Calculated properties

LaYO3 (P-3m1), (11-20) surface, 5.7 Å film by DFT-PBEsol => calculated electronic band gap 2.40 eV
lead cadmium telluride (PbCdTe2) (R-3m), (11-20)-oriented surface, 8.8 Å film by hybrid DFT (HSE06) => calculated electronic band gap 1.12 eV
ZrSiO4 (I41/amd), (110) surface, 7.0 Å film by PBE0@PBE => calculated electronic band gap 6.95 eV; vs lab value: bulk ZrSiO4 (body-centred tetragonal, I41/amd): band gap 6.5 eV (approximate experimental value)
potassium yttrium fluoride (KYF4) (R-3m) by DFT-PBEsol => calculated electronic band gap 7.23 eV
zirconium titanium selenide (Zr3TiSe8) (Pmm2), nanosheet, 1 layer by HSE03 (remark: doubtful: differences from other cells or methods may come from unequal k-meshes, smearings or other settings) => calculated electronic band gap 0.99 eV
indium gallium arsenide (InGa2As3) (Imm2), (100)-oriented surface, 4.1 Å film by DFT-PBEsol => calculated electronic band gap 1.53 eV
intermetallic Fe2CoNi (Pmmm), (110)-oriented surface, 3.9 Å film by DFT (LDA) => calculated electronic band gap 0.00 eV
GaBAl2N2P2 (Pm) by GW (G0W0 from PBE) => calculated electronic band gap 1.71 eV
gallium aluminum oxide (GaAlO3) (R3c) by PBE0@PBE => calculated electronic band gap 6.05 eV; vs lab value: GaAlO3 (alloy, R-3c): band gap 6.45 eV (film, XPS energy-loss onset)
MgSnO3 (Cm) by mBJ => calculated electronic band gap 3.57 eV; vs lab value: MgSnO3 (phase not stated): optical gap 3.38 eV (film, direct allowed, spray-deposited from 1:1 Mg:Sn solution, annealed at 500 C, Tauc plot)
lutetium tantalum oxide (LuTaO4) (C2/m) by DFT (LDA) => calculated electronic band gap 3.68 eV
lithium silver fluoride (LiAgF4) (P21/c) by HSE06@PBE => calculated electronic band gap 3.74 eV